Computed values

Within LAK, rhombohedral NiPd in #166 is found to have an average DOS within approximately ±0.2 eV of the Fermi level of 1.022 states/eV per atom, a mean carrier speed at the Fermi energy of 3.492 10⁵ m/s, a spin polarisation in the vicinity of the Fermi level of -73.27 % and a largest local magnetic moment (spin contribution) of 0.928 μ_B.

cubic W2Ni in #225 was studied in PBE, where its calculated energy band gap equals 0.0 eV.

columbite TiO2 (uniaxial [001] strain of -0.5%) was studied in GFN1-xTB (tight binding), where its V/N equals 9 Å^3/atom. When unstrained TiO2 (P42/mnm) is measured, the volume is 10.38 Å³/atom (diffraction).

SnSi2O6 in C222 was studied in PBEsol, where its V/N equals 16 Å^3/atom.

NaIn3 in Pm-3m was studied in PBEsol, where its direction-averaged Drude plasma frequency equals 8.580 eV and its bulk resistivity × MFP, directional mean equals 8.518 10⁻¹⁶ Ω m².

Within PBEsol, tetragonal IrCoAl2 in #123 (uniaxial [110] strain of +2%) is found to have an average DOS within approximately ±0.2 eV of the Fermi level of 0.307 states/eV per atom, a mean carrier speed at the Fermi energy of 4.073 10⁵ m/s, a spin polarisation in the vicinity of the Fermi level of 14.78 %, a largest local magnetic moment (spin contribution) of 0.278 μ_B, an E_strain of 4.929 meV/atom and a uniaxial tensile stress (negative in compression) of 6.468 GPa.

Within LDA, orthorhombic GeZr2TiO8 in #25 (remark: doubtful) is found to have a harmonic average of the effective mass of holes over crystal directions of 1.404 m_e.

monoclinic Ga3Al2BN6 in #8 (P = 6 GPa) was studied in PBEsol, where its V/N equals 10 Å^3/atom.

Within PBEsol, trigonal MgCu2Te3 in #156 is found to have a V/N of 27 Å^3/atom.

orthorhombic VWO5 in #38 was studied in r2SCAN (remark: doubtful: it includes the strain energy of another functional's geometry), where its formation enthalpy equals -2.3 eV atom⁻¹.

In4SbAs3 in P-43m was studied in r2SCAN, where its bulk modulus K equals 53 GPa.

Within SevenNet-l3i5 (machine-learned potential), antiperovskite Ca3SnO in #221 (shear strain of +4.5% between the [001] and [110] directions) is found to have a lowest q = 0 optical phonon frequency ν_opt (minus sign if imaginary) of 95.17 cm⁻¹.

rhombohedral YOF was studied in LDA, where its calculated energy band gap equals 5.0 eV. In the lab, it shows a band gap of 7.2 eV (powder).

Within PBE, hexagonal La2O2S in #164 (shear strain of +6.75% between the [11-20] and [1-100] directions) is found to have a static dielectric constant κ of 18.

tetragonal Ba2RuPbO6 in #123 was studied in PBEsol, where its formation enthalpy equals -1.8 eV atom⁻¹.

Hf4SiC in Imma was studied in PBE, where its formation enthalpy equals -0.4 eV atom⁻¹.

cubic RbPbI3 in Pm-3m was studied in SevenNet-0 (machine-learned potential), where its V/N equals 52 Å^3/atom.

Within r2SCAN, GeO2 in P63/mmc is found to have a V/N of 21 Å^3/atom. As measured, GeO2 (P42/mnm) has a volume of 9.26 Å³/atom (diffraction).

trigonal ordered Sn0.25Si1.75C in #156 was studied in PET-MAD-S 1.6 (machine-learned potential) (remark: doubtful: it includes the strain energy of another functional's geometry), where its formation enthalpy equals 0.1 eV atom⁻¹.

Within r²SCAN+rVV10, La2CoIn8 in P4/mmm is found to have a calculated energy band gap of 0.0 eV.

tetragonal NbRu was studied in r2SCAN, where its average DOS within approximately ±0.2 eV of the Fermi level equals 1.067 states/eV per atom and its mean carrier speed at the Fermi energy equals 4.975 10⁵ m/s.

Within PBE+U, KNaMn4O8 in Pmmn is found to have a cell parameter a of 5.799 Å, a lattice parameter b of 12.21 Å and a c of 5.324 Å.

tetragonal ordered Hf0.2Zr0.8O2 in #139 was studied in SevenNet-l3i5+D3(BJ) (machine-learned potential), where its elastic constant C44 equals 64.54 GPa, its Poisson's ratio (Voigt–Reuss–Hill average) equals 0.327, its aggregate compressional wave velocity V_P equals 7.219 km s⁻¹, its transverse sound velocity v_t of the polycrystalline aggregate equals 3.659 km s⁻¹ and its θ_D^el equals 547.3 K.

Within PBEsol, orthorhombic NbMoO5 in #38 (+1% biaxial strain parallel to (010)) (remark: doubtful) is found to have a magnetic moment of 0.1 μ_B/atom.

Within PBE+D3(BJ), ScSbSTe2 in R3m (on the lattice of InSbSTe2) is found to have a harmonic average of the effective mass of holes over crystal directions of 0.266 m_e, a G_H of 19.27 GPa, a Young's modulus (Voigt–Reuss–Hill average) of 48.56 GPa, an elastic constant C11 of 64.19 GPa and an elastic constant C12 of 26.22 GPa.

tetragonal SrPbRu2O6 in #121 ((100) plane strained biaxially by +2.4%, remaining dimensions unchanged) was studied in PBE, where its magnetic moment equals 0.4 μ_B/atom.

tetragonal TiTaRu2 in #123 was studied in PBE, where its average DOS within approximately ±0.2 eV of the Fermi level equals 0.838 states/eV per atom and its mean carrier speed at the Fermi energy equals 3.146 10⁵ m/s.

Within optB88-vdW, rhombohedral ZrNbC2 in #166 (uniaxial [0001] strain of -1.5%) (remark: doubtful: it includes the strain energy of another functional's geometry) is found to have an E_strain of 4.923 meV/atom.

Within HSE06, orthorhombic HgSTe4 in #59 is found to have a calculated energy band gap of 0.0 eV.

Within PBEsol, wurtzite BeTe in #186 (+1.5% axial strain along [11-20] at fixed cross-section) is found to have a calculated energy band gap of 2.0 eV. Experimentally, unstrained BeTe (zinc blende, F-43m) has a band gap of 2.8 eV (300 K, indirect, optical reflection).

tetragonal ordered Sc0.5In0.5N in #123 (uniaxial [001] strain of +2%) was studied in HSE03, where its calculated energy band gap equals 1.4 eV.

trigonal BaCa2F6 in #164 was studied in PBEsol, where its V/N equals 15 Å^3/atom.